Calculations on antiperovskite Ca3OSn in Pm-3m with optB88-vdW yield a volume of 22 Å³/atom. Experiment gives it a volume of 22.59 Å³/atom (diffraction).
Calculations on In2N4ScY in P2/m with DFT (r2SCAN) (remark: without LO-TO splitting) yield a highest-frequency Γ mode without LO–TO splitting of 607 cm⁻¹.
With DD-PBE0, we obtain for Pb2Se3Zn in Cc a calculated energy gap of 1.4 eV.
Calculations on Al3La4Ni in Pmm2 with hybrid DFT (HSE06) yield a DOS within ~0.2 eV of E_F of 0.751 states/eV per atom.
Calculations on ZrRhP in F-43m with DFT (r2SCAN) yield a max. Γ phonon freq. (computed cell) of 307.3 cm⁻¹.
Calculations on AuTa8 in I4/mmm with PET-OMat-S (machine-learned potential) yield a volume of 18 Å³/atom.
With HSE12, we obtain for ordered MgS0.5Te0.5 in R3m (ε_biax = +1.5% in the (0001) plane) a calculated smallest direct gap of 2.656 eV.
Calculations on Hf3Pb in Pm-3m with hybrid DFT (HSE06) yield a ΔH_f of 0.0 eV atom⁻¹.
Calculations on CdGaSc2 in Fm-3m with DFT-PBEsol (remark: without LO-TO splitting) yield a highest-frequency Γ mode without LO–TO splitting of 217 cm⁻¹.
With r2SCAN+D3(BJ), we obtain for tellurium disulfide in P-3m1 a volume of 24 Å³/atom.
With DFT-PBEsol, we obtain for Cs2HfF6 in Fm-3m (remark: without LO-TO splitting) a highest-frequency Γ mode without LO–TO splitting of 586 cm⁻¹.
Calculations on In2SeY2 in C2/m with DFT (r2SCAN) yield a lattice constant a of 7.657 Å, a lattice parameter b of 4.422 Å, a unit-cell parameter c of 8.083 Å, a nearest-neighbor distance averaged over all atoms of 2.897 Å and an average nearest-neighbor distance around In (CN = 3) of 2.733 Å.